{"compound": "C6H15Cl3CuN2O", "space_group": "Pna21", "system": "at 1 GPa", "method": "LDA", "remark": "doubtful: the run may have ended in a false, metastable or unconverged electronic or spin state", "magnetic moment per atom [μB per atom]": 0.00}
{"compound": "Ca2CuGaNi3Si", "space_group": "P3m1", "method": "MACE-MPA-0 (machine-learned potential)", "VRH shear modulus G [GPa]": 37.05, "Hill Young's modulus E_H [GPa]": 94.05, "C11 [GPa]": 168.6, "C12 [GPa]": 66.62, "C13 [GPa]": 23.44, "C33 [GPa]": 91.58}
{"compound": "Ce2Co2GeH2Si", "space_group": "P4mm", "method": "AM05", "density of states N(E) averaged over approximately E_F ± 0.2 eV [states/eV per atom]": 1.401}
{"compound": "Ge3Cl2Br4", "space_group": "P-3m1", "system": "+1.2% biaxial strain in the (0001) plane", "method": "B3PW91", "calculated direct band gap [eV]": 3.526}
{"compound": "rutile-type O2Ta", "method": "HSE", "formation energy [eV per atom]": -2.64}
{"compound": "Ba3ZnSe4", "space_group": "R-3c", "system": "+1.6% uniaxial strain along [0001], other dimensions held", "method": "GGA-PBEsol", "median energy of optical transitions [eV]": 5.174, "strain energy E_s [meV atom⁻¹]": 1.430, "uniaxial stress σ (positive in tension) [GPa]": 1.003}
{"compound": "L12 Fe3Ga", "space_group": "Pm-3m", "system": "-0.75% uniaxial strain parallel to [111]", "expt.": "unstrained Fe3Ga (Pm-3m): volume 12.67 Å³/atom (diffraction)", "method": "PET-OMat-S (machine-learned potential)", "V/N [Å³ per atom]": 12.1}
{"compound": "Ba2IrAu", "space_group": "R3m", "system": "+2.4% biaxial strain in the (0001) plane", "method": "mTASK", "remark": "doubtful: the average over energy may be far from the value at the Fermi level itself, and can even change the other way", "density of states N(E) averaged over approximately E_F ± 0.2 eV [states/eV per atom]": 0.531}
{"compound": "Ag5In2", "space_group": "Cccm", "method": "GGA-PBEsol", "remark": "without LO-TO splitting", "maximum zone-center phonon frequency (no LO-TO splitting) [cm⁻¹]": 172}
{"compound": "Ti5WRu4", "space_group": "P4/mmm", "method": "r²SCAN", "density of states N(E) averaged over approximately E_F ± 0.2 eV [states/eV per atom]": 0.406}
{"compound": "magnesium lanthanum tantalum oxide Mg2LaTaO6", "space_group": "R-3", "system": "at 10 GPa", "method": "HSE06+BSE", "remark": "doubtful", "binding energy E_b of the lowest-energy direct exciton [eV]": 0.976, "spectral position of the lowest-energy bright exciton [eV]": 5.189, "energy at which optical absorption first reaches 10 per micrometre [eV]": 5.040, "reflectance R at λ = 589 nm [%]": 12.62, "index of refraction at 589 nm": 2.102}
{"compound": "V4CrIr5 intermetallic", "space_group": "P4/mmm", "method": "MACE-MPA-0 (machine-learned potential)", "remark": "without LO-TO splitting", "maximum zone-center phonon frequency (no LO-TO splitting) [cm⁻¹]": 266}
{"compound": "AsIn6NP4", "space_group": "P3m1", "method": "TPSS", "remark": "doubtful: it includes the strain energy of another functional's geometry", "formation energy [eV per atom]": -0.05}
{"compound": "Y5AgSe8", "space_group": "I-4", "system": "+3.38% shear strain between [001] and [100]", "method": "MS2", "median energy of optical transitions [eV]": 4.541, "strain energy E_s [meV atom⁻¹]": 2.386, "τ [GPa]": 0.975}
{"compound": "Zr4Li intermetallic", "space_group": "C2/m", "method": "GGA-PBEsol", "V/N [Å³ per atom]": 20.7}
{"compound": "Pd2PtGa2", "space_group": "C2", "method": "r²SCAN", "volumetric mass density [g/cm^3]": 11.69, "mean nearest-neighbour (NN) spacing [Å]": 2.468, "a [Å]": 8.340, "lattice constant b [Å]": 7.024, "length of lattice vector c [Å]": 5.452, "β angle of the conventional unit cell [deg]": 103.1}
{"compound": "GeHg2P4Si", "space_group": "I-4", "method": "SG4", "calculated direct band gap [eV]": 0.736}
{"compound": "TaW8 intermetallic", "space_group": "I4/mmm", "method": "OFR2", "calculated E_g [eV]": 0.00}
{"compound": "copper indium tin antimonide Cu4In3Sn3Sb2", "space_group": "R3m", "method": "MS1", "density of states N(E) averaged over approximately E_F ± 0.4 eV [states/eV per atom]": 0.378}
{"compound": "Sc4AgZn2Al intermetallic", "space_group": "C2/m", "system": "ordered C2/m structure", "method": "GGA-PBEsol", "formation energy [eV per atom]": -0.38}
{"compound": "Sr3Ga3Si2SbO14", "space_group": "P321", "method": "r2SCAN0", "calculated direct band gap [eV]": 6.707, "median energy of optical transitions [eV]": 13.89}
{"compound": "MoO6RbTe", "space_group": "P-31m", "method": "HSE", "largest local magnetic moment (spin contribution) [μ_B]": 0.597}
{"compound": "LuVPO", "space_group": "Pmma", "method": "r²SCAN", "remark": "doubtful", "conduction-band effective mass [m_0]": 0.87}
{"compound": "Ti2IrAl5 intermetallic", "space_group": "C2/m", "method": "HSE", "remark": "without LO-TO splitting", "maximum zone-center phonon frequency (no LO-TO splitting) [cm⁻¹]": 413}